{"compound": "C28H30O2S2", "space_group": "P-1", "method": "SCAN+rVV10", "calculated lowest direct bandgap [eV]": 1.025}
{"compound": "C8H12P4", "space_group": "P-1", "method": "HSE06+D3", "calculated lowest direct bandgap [eV]": 3.271}
{"compound": "Ag2HgSiSe3Te", "space_group": "Cm", "method": "HSE06", "calculated lowest direct bandgap [eV]": 0.898}
{"compound": "LiSeO2F", "space_group": "P21/m", "method": "HSE06", "calculated lowest direct bandgap [eV]": 5.096, "hole effective mass mh* harmonically averaged over directions [m_e]": 3.076}
{"compound": "Cs3Cu2I", "space_group": "P4/mmm", "system": "on the lattice of Cs3Au2I", "method": "HSE06", "calculated lowest direct bandgap [eV]": 1.470}
{"compound": "Be2BO3H", "space_group": "R-3c", "system": "+3% biaxial strain in the (0001) plane", "method": "HSEsol", "calculated lowest direct bandgap [eV]": 7.396}
{"compound": "AlBNP", "space_group": "C2/m", "system": "at 5 GPa", "method": "HSE06", "calculated lowest direct bandgap [eV]": 2.344, "hole effective mass mh* harmonically averaged over directions [m_e]": 0.603}
{"compound": "Pb2Hg3Te5", "space_group": "I-4m2", "method": "B3LYP", "calculated lowest direct bandgap [eV]": 1.336}
{"compound": "C30H20", "space_group": "P-1", "system": "at 1 GPa", "method": "non-SCC DFTB+LJ (tight binding)", "calculated lowest direct bandgap [eV]": 1.849}
{"compound": "Bi2ScS4Cl", "space_group": "C2/m", "system": "at 1.5 GPa", "method": "HSE06", "calculated lowest direct bandgap [eV]": 2.875}
{"compound": "pyrite-type MgTe2", "space_group": "Pa-3", "method": "PBEsol+SOC", "calculated lowest direct bandgap [eV]": 0.909}
{"compound": "cubic perovskite SrSiO3", "system": "-1.5% biaxial strain in the (001) plane, other dimensions held", "method": "HSE06", "calculated lowest direct bandgap [eV]": 5.927, "hole effective mass mh* harmonically averaged over directions [m_e]": 0.864, "energy relative to the unstrained structure [meV atom⁻¹]": 8.006, "mean in-plane stress (negative in compression) [GPa]": -8.577}
{"compound": "rhombohedral LaAlO3", "space_group": "R-3c", "method": "HSE06", "calculated lowest direct bandgap [eV]": 5.548, "isotropic shear modulus μ (Hill approximation) [GPa]": 101.3, "polycrystalline Young's modulus (Hill) [GPa]": 260.3, "elastic modulus C11 [GPa]": 346.3, "elastic modulus C12 [GPa]": 160.3, "elastic modulus C13 [GPa]": 93.57, "experiment": "band gap 5.6 eV (perovskite), C11 337 GPa (Brillouin scattering and ultrasound), C12 151 GPa (Brillouin scattering and ultrasound), C13 93 GPa (Brillouin scattering and ultrasound)"}
{"compound": "GeSb2S4", "space_group": "R3m", "method": "LDA", "remark": "doubtful: the gap is so narrow that the bands may be crossed or inverted", "calculated lowest direct bandgap [eV]": 0.221}
{"compound": "Cs2TlCl3", "space_group": "Immm", "method": "HSE06", "calculated lowest direct bandgap [eV]": 5.148}
{"compound": "PbAl2HfO6", "space_group": "Amm2", "method": "HSE06", "calculated lowest direct bandgap [eV]": 4.796, "median energy of optical excitations [eV]": 9.979}
{"compound": "BeCd3TeS3", "space_group": "Amm2", "system": "on the lattice of BeHg3TeS3", "method": "PBEsol0", "calculated lowest direct bandgap [eV]": 2.501, "median energy of optical excitations [eV]": 6.966}
{"compound": "CH3N3O2Se", "space_group": "P-1", "system": "at 8 GPa", "method": "DSH", "calculated lowest direct bandgap [eV]": 6.655}
{"compound": "C4H11NO2Te", "space_group": "Pmn21", "method": "rVV10", "calculated lowest direct bandgap [eV]": 2.030}
{"compound": "C5H5ClIN", "space_group": "P21/m", "method": "DD-r2SCANH", "calculated lowest direct bandgap [eV]": 4.381}
{"compound": "CSe2", "space_group": "P42/mnm", "system": "at 1 GPa", "method": "r2SCAN0", "calculated lowest direct bandgap [eV]": 3.709}
{"compound": "GeSi13", "space_group": "Cm", "method": "HSE06@PBE", "calculated lowest direct bandgap [eV]": 1.343}
{"compound": "β-V2O5", "system": "-1% biaxial strain in the (001) plane", "method": "MS-PBEl", "calculated lowest direct bandgap [eV]": 2.050, "experiment": "unstrained V2O5 (Pmmn): smallest direct gap 2.3 eV (powder, diffuse reflectance)"}
{"compound": "Al3N2As", "space_group": "Cmc21", "system": "+2.25% biaxial strain in the (001) plane, other dimensions held", "method": "DD-r2SCANH", "calculated lowest direct bandgap [eV]": 3.217}
{"compound": "TeO3", "space_group": "P6322", "method": "LDA", "calculated lowest direct bandgap [eV]": 0.561}
{"compound": "In2Se", "space_group": "Pn-3m", "method": "HSE06", "calculated lowest direct bandgap [eV]": 0.295}
{"compound": "MgIn2Se2Te2", "space_group": "C2", "system": "-2.4% biaxial strain in the (001) plane", "method": "evGW0@r2SCAN", "calculated lowest direct bandgap [eV]": 2.219}
{"compound": "ordered ZrSe1.5Te0.5", "space_group": "C2/m", "system": "+1.5% uniaxial strain along [010], other dimensions held", "method": "HSE06+D3", "calculated lowest direct bandgap [eV]": 0.747, "energy relative to the unstrained structure [meV atom⁻¹]": 2.393, "σ (uniaxial, tension positive) [GPa]": 1.524}
{"compound": "BaSrPb4O6", "space_group": "Amm2", "method": "optB88-vdW", "calculated lowest direct bandgap [eV]": 1.414}
{"compound": "Rb3AlF6", "space_group": "I4/m", "method": "evGW@r2SCAN", "calculated lowest direct bandgap [eV]": 11.46}
{"compound": "AuS2Cl", "space_group": "C2221", "system": "+1% uniaxial strain along [100], other dimensions held", "method": "DD-r2SCANH", "calculated lowest direct bandgap [eV]": 2.054, "median energy of optical excitations [eV]": 3.529}
{"compound": "rutile MgF2", "space_group": "P42/mnm", "system": "+2% biaxial strain in the (110) plane", "method": "DD-r2SCANH", "calculated lowest direct bandgap [eV]": 13.40, "experiment": "unstrained MgF2 (P42/mnm): band gap 12.0 eV"}